DFT results

Sc2Pt2O7 [No. 74]
functional: r²SCAN
ΔEf: -2.06 eV per atom

V5S8 [C2/m]
functional: r²SCAN
magnetization M: 0.00 μ_B/atom

La2SiF2 [P-3m1]
functional: r²SCAN+rVV10
ΔEf: -2.71 eV per atom

VCu3O4 [No. 161]
functional: r²SCAN+U
shear modulus: 12 GPa
elastic modulus: 31 GPa

KSnOF3 [Pnma]
functional: HSE06
calculated band-gap energy: 4.76 eV

ZnAgSc2 [No. 123], neutral zinc vacancy, Zn-rich conditions
functional: r²SCAN
E_form: 1.69 eV

SnAl2MgN4 [No. 31]
functional: r²SCAN
calculated band-gap energy: 2.85 eV

Ag8GeS6 [Pna21], (100) surface
functional: r²SCAN
remark: perhaps lowered by a distortion
surface formation energy: 0.38 J/m2

Zn2SrAs2 [No. 164]
functional: r²SCAN+rVV10
magnetization M: 0.00 μ_B/atom

(151) Pd5Ni surface [No. 65]
functional: r²SCAN
work function: 4.86 eV

PaLi2I6 [No. 62]
functional: r²SCAN+rVV10
remark: the magnetic order is undecided
largest atomic magnetic moment: 1.03 μ_B
saturation magnetization: 0.04 T
energy advantage of parallel spin alignment over the best alternative arrangement: 0.0 meV per magnetic atom

(0001) Mg2Ca3Te5 surface [No. 194]
functional: r²SCAN+rVV10
surface formation energy: 0.69 J/m2

Ti3W10C13 [P-6], (21-30) surface
functional: r²SCAN
surface formation energy: 3.02 J/m2

TiSi2-type TiGe2
functional: r²SCAN
atomic volume: 15.8 Å3/atom
experiment: volume 15.97 Å³/atom (diffraction)

(110) TiRaO3 surface [No. 57]
functional: r²SCAN
surface formation energy: 0.76 J/m2

Sb3O6B [No. 2]
functional: r²SCAN
mass per unit volume: 4.74 g/cm³
energy above the convex hull of competing phases: 46 meV/atom
E_coh per atom: 4.74 eV per atom

AlFe2 [No. 164]
functional: r²SCAN
largest atomic magnetic moment: 2.71 μ_B
saturation magnetization: 1.51 T
abs(P(EF)): 60 %
energy advantage of parallel spin alignment over the best alternative arrangement: 39.3 meV per magnetic atom

RbW2O6F [C2], (001) surface
functional: r²SCAN+rVV10
surface formation energy: 0.25 J/m2

Ru3OsGeSi3 [P21]
functional: r²SCAN
ΔEf: -0.47 eV per atom

ZnCuNaSiS4 [No. 82]
functional: r²SCAN
atomic volume: 20.0 Å3/atom

V3CuY4O16 [No. 21]
functional: r²SCAN+U
ΔEf: -2.79 eV per atom

GaHf5Ge3 [No. 193]
functional: r²SCAN
bulk elastic modulus: 139 GPa

TlCu3S2 [P-3m1]
functional: r²SCAN+rVV10
atomic volume: 22.0 Å3/atom

(10-10) ZnO surface
functional: DD-RSH-CAM, as a correction to r²SCAN+rVV10
ionisation energy (DD-RSH-CAM): 8.00 eV
electron affinity (EA) from the DD-RSH-CAM hybrid functional: 4.06 eV
experiment: ionisation energy 7.82 eV ((10-10) face), electron affinity 4.6 eV ((10-10) face)

orthorhombic CuSrO2
functional: r²SCAN+U+rVV10
calculated band-gap energy: 1.82 eV
experiment: optical gap 1.42 eV (roughly, for light polarised along the Cu–O chains, at 300 K, by optical absorption and photoreflectance, on a single crystal)

Be2BPN4 [No. 7]
functional: r²SCAN
magnetization M: 0.00 μ_B/atom

SiS2 [C2/c]
functional: HSE06
calculated band-gap energy: 4.15 eV

(212) InAuPd2 surface [No. 123]
functional: r²SCAN
work function: 4.64 eV

Al2ZnAs2Te [No. 29]
functional: r²SCAN
atomic volume: 24.6 Å3/atom

Mo2W4AcN9 [No. 63], helium interstitial
functional: r²SCAN
E_bind (single He interstitial): -0.31 eV
volume change on inserting one He atom: 0.9 Å3
net cell magnetic moment change ΔM for one added He atom: 0.00 μ_B

Ac10N9H [No. 83]
functional: r²SCAN+rVV10
mass per unit volume: 9.58 g/cm³
energy above the convex hull of competing phases: 6 meV/atom
E_coh per atom: 5.47 eV per atom
density of states at the Fermi energy: 0.22 per eV per atom

(100) HgAu4Sb12 surface [No. 204]
functional: r²SCAN
surface formation energy: 0.44 J/m2